Calculated properties

Zr<sub>4</sub>IrPdP<sub>2</sub> (space group Pm, no. 6); PET-OMat-S (machine-learned potential); compression modulus: 145 GPa
NiCo2Ir2ZnGa2 (space group P4mm); DFT (r2SCAN); ρ<sub>calc</sub>: 12.75 g/cm^3; average distance from each atom to its closest neighbor: 2.486 Å; cell parameter a: 4.152 Å; lattice parameter c: 5.785 Å; average Ni-site bond length (14 nearest neighbors): 2.691 Å
NpIr<sub>2</sub> (space group R-3m, no. 166); DFT-PBEsol; total magnetic moment per atom: 0.00 Bohr magnetons per atom
CoNi<sub>5</sub> (space group P4/mmm, no. 123), +1.5% biaxial strain in the (001) plane, other dimensions held; DFT-PBEsol; total magnetic moment per atom: 0.80 Bohr magnetons per atom
Hg<sub>2</sub>Zn<sub>3</sub>SSe<sub>4</sub> (space group R3m, no. 160), on the lattice of Cd2Zn3SSe4; hybrid DFT (HSE06); average distance from each atom to its closest neighbor: 2.465 Å; average Hg-site bond length (4 nearest neighbors): 2.599 Å
TaRh (space group P4/mmm); DFT-PBEsol; lowest q = 0 optical phonon frequency ν<sub>opt</sub> (minus sign if imaginary): 139.9 cm^-1
Ga<sub>2</sub>Si<sub>2</sub>O<sub>7</sub> (space group C2/m, no. 12), -1.2% uniaxial strain along [001]; RS-DDH; theoretical lowest direct band-gap energy E<sub>dir</sub>: 6.799 eV
MgCdZnHgTe4 (space group Pmm2), +2% uniaxial strain along [010]; DFT (r2SCAN); average electron effective mass: 0.10 mₑ
ScAuPd<sub>4</sub> (space group F-43m, no. 216), on the lattice of ErAuPd4; hybrid DFT (HSE06); DOS near E<sub>F</sub> (about ±0.2 eV): 0.461 states/eV per atom
SrMg2PbGe (space group I4mm); vdW-DF2 (remark: doubtful: it includes the strain energy of another functional's geometry); formation energy per atom: -0.35 eV/atom
C6H6In2I2Se4 (space group P-1), at 1 GPa; CAM-B3LYP+SOC; theoretical lowest direct band-gap energy E<sub>dir</sub>: 6.131 eV
In2PbFeCl6 (space group R-3), -1.6% uniaxial strain along [11-20]; AM05; DOS near E<sub>F</sub> (about ±0.2 eV): 0.756 states/eV per atom; spin polarization near the Fermi level: -100 %; highest spin moment of any atom: 3.458 μB
Ni<sub>5</sub>CuSb<sub>2</sub> (space group R3m, no. 160), R3m order with 75% unlike pairs; optPBE-vdW; DOS near E<sub>F</sub> (about ±0.4 eV): 0.684 states/eV per atom
PtPd<sub>2</sub>Tl (space group P4/mmm, no. 123); hybrid DFT (HSE06); DOS near E<sub>F</sub> (about ±0.2 eV): 0.475 states/eV per atom; average electron speed at the Fermi level: 5.828 10⁵ m/s
CaC<sub>2</sub>-II (space group C2/c, no. 15); DFT-PBEsol; ρ<sub>calc</sub>: 2.274 g/cm^3; average distance from each atom to its closest neighbor: 1.687 Å; cell parameter a: 6.530 Å; unit cell dimension b: 4.086 Å; lattice parameter c: 7.300 Å; angle between the a and c axes of the conventional cell: 106.0 degrees; vs experiment: density 2.17 g/cm³ (II, X-ray density), a = 6.6, b = 4.19, c = 7.31 Å (83 K, on the paper's own axes)
SmAgPb (space group P6<sub>3</sub>mc, no. 186), +1.5% shear strain between [1-100] and [0001]; DFT-PBEsol; total magnetic moment per atom: 1.91 Bohr magnetons per atom